Computed values

Task: estimate the PET-MAD-S 1.6 (machine-learned potential) result for zinc-blende BiGa [F-43m, #216].
Answer: volume 32.1 Å3/atom

Q: What does revPBE give for D019 Ti3Ga [P63/mmc] (remark: doubtful)?
A: The density of states N(E) averaged over approximately E_F ± 0.2 eV is 0.741 states/eV per atom.

Task: estimate the HSE06@PBE result for HT-clinoenstatite MgSiO3 (biaxially strained by +0.5% in the (010) plane).
Answer: calculated direct band gap 6.529 eV
Measurements on unstrained MgSiO3 (enstatite, Pbca) find a band gap of 8.8 eV (300 K, normal-incidence specular reflectance).

Q: What does MACE-MPA-0 (machine-learned potential) give for VTaCN [R3m, #160]?
A: The formation enthalpy is -0.79 eV atom⁻¹.

Q: What does PBEsol give for ZrLu [Cm, #8] ([010] axis strained uniaxially by -1.6%)?
A: The d_max from Zr to its first coordination shell is 3.372 Å and the avg. transverse strain ε_T is 0.354 %.

Task: estimate the PET-OMAD-S (machine-learned potential) result for MoWSi2C4 [P3m1, #156] (remark: without LO-TO splitting).
Answer: highest Γ-point phonon frequency 791 cm⁻¹

Task: estimate the r2SCAN result for CaF2 [Pnma] (-2% uniaxial strain along [010]).
Answer: electron effective mass 1.30 mₑ

Task: estimate the PBEsol result for Zn3V [Pm-3m, #221] (biaxially strained by -3% in the (001) plane).
Answer: calculated bandgap energy 0.00 eV

Q: What does SCAN give for CoFe2Ru [P4/mmm, #123] (remark: doubtful: it includes the strain energy of another functional's geometry)?
A: The formation enthalpy is -0.07 eV atom⁻¹.

Q: What does SCAN give for GaInSe2 [P4/mmm, #123] (biaxially strained by +1.5% in the (001) plane)?
A: The volume is 23.1 Å3/atom.

Q: What does ADP (force field) give for hcp Cu [P63/mmc, #194] (remark: without LO-TO splitting)?
A: The highest Γ-point phonon frequency is 263 cm⁻¹.

Q: What does PBE give for SiO2 [Fd-3m] (-1.2% uniaxial strain along [001])?
A: The electron effective mass is 0.59 mₑ.
As measured, SiO2 (amorphous) has an electron mass of 0.5 m_e (film, tunnelling effective mass, thermally grown thin oxide, Fowler-Nordheim tunnelling).

Q: What does r2SCAN+rVV10 give for AlGa3P3As [Cm, #8] ([010] axis strained uniaxially by +1.5%)?
A: The calculated direct band gap is 1.814 eV.

Task: estimate the PBEsol result for Zr2PbSnO6 [Pmm2, #25].
Answer: volume 14.3 Å3/atom

Task: estimate the HSE06@PBE result for CdPTe3 [C2/m, #12].
Answer: calculated direct band gap 1.184 eV

Task: estimate the r2SCAN result for L12 La3In [Pm-3m] (-2% biaxial strain in the (110) plane).
Answer: volume 31.9 Å3/atom
In the lab, unstrained La3In (Pm-3m) shows a volume of 32.88 Å³/atom (diffraction).

Task: estimate the revPBE result for SrCaZr2O6 [P4/mmm] (remark: doubtful).
Answer: hole eff. mass (directional harmonic avg.) 1.307 mₑ

Task: estimate the PBEsol result for AgMo [Cmmm, #65] ([100] axis strained uniaxially by +1.2%).
Answer: density of states N(E) averaged over approximately E_F ± 0.2 eV 0.658 states/eV per atom, average electron speed at the Fermi level 5.918 10⁵ m/s, E(ε) − E(0) 0.166 meV atom⁻¹ and longitudinal stress in uniaxial tension (+) or compression (−) 0.167 GPa

Q: What does PET-MAD-S 1.6 (machine-learned potential) give for Li2Si2O5 [Ccc2, #37] (biaxially strained by +3% in the (001) plane)?
A: The volume is 11.7 Å3/atom.
In experiments on unstrained Li2Si2O5 (Ccc2), the volume is 11.23 Å³/atom (293 K, diffraction).

Task: estimate the PBE+U result for SnCrAgO4 [Imma, #74].
Answer: formation enthalpy -1.75 eV atom⁻¹

Q: What does PBE give for GaB2N2P [P3m1, #156] (in the AlB2N2P lattice) (remark: doubtful)?
A: The electron effective mass is 0.43 mₑ.

Task: estimate the PBE result for Mg2CaBaO4 [P4/mmm, #123].
Answer: electron effective mass 0.29 mₑ

Task: estimate the MACE-MPA-0 (machine-learned potential) result for Fe3Co2Ni [P-3m1].
Answer: lowest ω_opt(Γ) (< 0 if imaginary) 129.9 cm⁻¹

Q: What does PBEsol give for Al2Ni [Immm, #71] (biaxially strained by -2.4% in the (001) plane) (remark: without LO-TO splitting)?
A: The highest Γ-point phonon frequency is 448 cm⁻¹.

Task: estimate the PBE result for HgGeN2 [P3m1].
Answer: formation enthalpy 0.50 eV atom⁻¹

Task: estimate the r2SCANh result for HfSiO4 [P-421m, #113].
Answer: calculated bandgap energy 4.64 eV
In the lab, HfSiO4 (amorphous) shows a band gap of 6.0 eV.

Task: estimate the EAM (force field) result for CuCo [P-6m2, #187].
Answer: Hill-averaged shear modulus G_H 60.99 GPa, isotropic Young's modulus in the Voigt–Reuss–Hill (VRH) scheme 159.9 GPa, C11 236.3 GPa, C12 120.5 GPa, C13 71.94 GPa and C33 267.9 GPa

Task: estimate the r2SCAN result for KScSn2O6 [Amm2].
Answer: electron effective mass 0.26 mₑ

Q: What does PET-OMat-S (machine-learned potential) give for CdHgZnTe3 [Cc]?
A: The volume is 34.1 Å3/atom.

Q: What does GFN1-xTB (tight binding) give for Ti3ZrN4 [Pm-3m, #221] ([001] axis strained uniaxially by -2%)?
A: The E(ε) − E(0) is 3.963 meV atom⁻¹ and the longitudinal stress in uniaxial tension (+) or compression (−) is -7.334 GPa.

Task: estimate the PBE+D3(BJ) result for VMoS2Te2 [P3m1, #156] ([1-100] axis strained uniaxially by -1.5%).
Answer: density of states N(E) averaged over approximately E_F ± 0.2 eV 0.284 states/eV per atom, spin polarisation near the Fermi level -54.08 %, maximum spin magnetic moment on a single atom 0.587 μ_B, E(ε) − E(0) 2.119 meV atom⁻¹ and longitudinal stress in uniaxial tension (+) or compression (−) -2.294 GPa

Task: estimate the PET-OMat-S (machine-learned potential) result for Cu2Cr2C [P4/mmm, #123] (remark: not the ground state).
Answer: formation enthalpy 0.52 eV atom⁻¹